First-principles data

Formula	Symmetry	Case	Functional	V/N [Å^3/atom]	experimental value
C<sub>2</sub>H<sub>7</sub>N<sub>3</sub>O<sub>2</sub>	#2	under an applied pressure of 2 GPa	r²SCAN+D4	7.2	C2H7N3O2 (P-1) at ambient pressure: volume 7.98 Å³/atom (293 K, diffraction)
NbSn<sub>2</sub>	#140	-	PBEsol	21.9	NbSn2 (Fddd): volume 22.19 Å³/atom (diffraction)
GeBi<sub>2</sub>Se<sub>2</sub>Te<sub>2</sub>	#166	under an applied pressure of 2 GPa	LDA	26.2	-
L12 VRh<sub>3</sub>	-	-	PET-MAD-S 1.6 (machine-learned potential)	13.4	volume 13.55 Å³/atom (diffraction)